Computed values

PBEsol gives ScInN2 [P4/mmm] (-0.5% uniaxial strain along [110]) a calculated bandgap energy of 0.57 eV.

LDA predicts that NiAs-type cobalt monoantimonide has a formation enthalpy of -0.27 eV atom⁻¹. Experiment gives it a formation enthalpy of -42 kJ/mol.

SevenNet-l3i5 (machine-learned potential) predicts that beta-silicon nitride [P63/m] (at 10 GPa) (remark: without LO-TO splitting) has a highest optical phonon frequency at Γ of 1065 cm-1. Measurements on Si3N4 (beta, P63/m) at ambient pressure find a highest zone-centre phonon of 1045 cm⁻¹ (ceramic, 300 K, micro-Raman).

PET-OMat-S (machine-learned potential) predicts that CrNbCSi [R3m] (+1% biaxial strain in the (0001) plane) has a cell volume per atom of 12.8 A^3/atom.